DFT-PBE predicts that Sr2TiSnO6 (space group I4/m) (-2.4% biaxial strain in the (001) plane) has a strain normal to the (001) plane of 1.889 %.
HSE06@PBE predicts that RbAgO (space group #139) (lattice parameters set to CsAgO values) has a calculated smallest direct gap of 2.924 eV.
As measured, NaInO2 (R-3m) has an optical gap of 3.85 eV (from a Tauc plot, at an unstated temperature, by diffuse reflectance, on a powder). HSE06@PBE gives NaInO<sub>2</sub> (space group #166) (at 5 GPa) a calculated smallest direct gap of 3.634 eV.
PET-OMAD-S (machine-learned potential) predicts that PbSi<sub>2</sub>CGe<sub>2</sub> (space group #8) has a shear modulus (Hill average) of 24.63 GPa, a Young's modulus (Hill average) of 66.60 GPa, a Poisson's ratio (Hill average) of 0.352, a longitudinal speed of sound in a polycrystal of 4.233 km/s, a transverse speed of sound in a polycrystal of 2.023 km/s and an elastic Debye temperature of 252.3 K.
DFT-PBE predicts that a freestanding sheet of In<sub>6</sub>Se<sub>5</sub>S (remark: doubtful) has an ionization energy of 6.00 eV.
MACE-MPA-0 (machine-learned potential) gives ErNbO2 (space group R-3m) a bulk modulus of 260 GPa.
DFT-PBEsol predicts that alpha-quartz SiO<sub>2</sub> (space group #154) (ε<sub>biax</sub> = +2% in the (0001) plane) has a strain normal to the (0001) plane of -0.254 %.
rev-vdW-DF2 predicts that CoCuTe3 (space group C2/m) has a net magnetic moment of 0.11 μB/atom.
DFT-PBE gives LaPd<sub>2</sub>As<sub>2</sub> (space group #139) a density of states within about 0.2 eV of the Fermi level of 0.338 states/eV per atom.
PBE+SOC gives delta-TiN a density of states within about 0.2 eV of the Fermi level of 0.407 states/eV per atom and a mean Fermi velocity of 7.236 10⁵ m/s.
DFT-PBE predicts that Ta<sub>2</sub>VCN<sub>2</sub> (space group #156) has a density of states within about 0.2 eV of the Fermi level of 0.486 states/eV per atom.
r2SCAN+rVV10 predicts that TaMoN<sub>2</sub>Cl<sub>2</sub> (space group #187) (remark: doubtful: it includes the strain energy of another functional's geometry) has a formation energy of -0.40 eV/atom.
DFT-PBEsol predicts that Ta<sub>8</sub>CN<sub>7</sub> (space group #6) (uniaxially strained by +3% along [100], zero transverse strain) has a density of states within about 0.4 eV of the Fermi level of 0.317 states/eV per atom, an energy relative to the unstrained cell of 12.47 meV/atom and a uniaxial stress, positive in tension of 10.17 GPa.
Experiment gives unstrained NbO2 (I41/a) a band gap of 0.88 eV. r2SCAN+rVV10 gives NbO<sub>2</sub> (space group #12) (ε<sub>biax</sub> = -1.2% in the (100) plane) a calculated band gap of 0.00 eV.
vdW-DF-C09 predicts that NbW3S8 (space group Pmm2) has a calculated band gap of 0.00 eV.
rev-vdW-DF2 gives 1T-HfSe2 (space group P-3m1) (+1.5% biaxial strain in the (0001) plane) an energy relative to the unstrained cell of 4.532 meV/atom and a mean in-plane stress, positive in tension of 1.957 GPa.
DFT-PBEsol gives a freestanding sheet of Hf<sub>2</sub>ZrSnS<sub>8</sub> (lattice parameters set to Hf<sub>2</sub>TiSnS<sub>8</sub> values) an electron affinity of 5.56 eV.
r2SCAN+D4 predicts that Na<sub>2</sub>Li<sub>2</sub>Se<sub>3</sub>O (space group #156) has a mean electron effective mass of 0.41 m_e.
DFT (LDA) gives MoO<sub>3</sub> (space group #33) a mean electron effective mass of 0.46 m_e.
SevenNet-l3i5 (machine-learned potential) gives ScTaInC (space group #156) (P3m1 ordering, 33% unlike pairs) a volume of 16.8 Å³/atom.
DFT-PBEsol predicts that NiAu<sub>2</sub>Cu (space group #12) (at 3 GPa) (remark: doubtful) has a density of states within about 0.2 eV of the Fermi level of 0.570 states/eV per atom.
MACE-MPA-0 (machine-learned potential) gives PbNi<sub>2</sub>O<sub>3</sub> (space group #65) (remark: doubtful: it relaxed to a cell whose proportions differ from the given one's by over 8%) a bulk modulus of 104 GPa.
DFT (LDA) gives SnPtSe<sub>4</sub> (space group #164) a density of states within about 0.2 eV of the Fermi level of 0.171 states/eV per atom.
DFT-PBEsol predicts that Ta<sub>3</sub>Co<sub>3</sub>Ge<sub>2</sub>Si (space group #174) has a volume of 13.6 Å³/atom.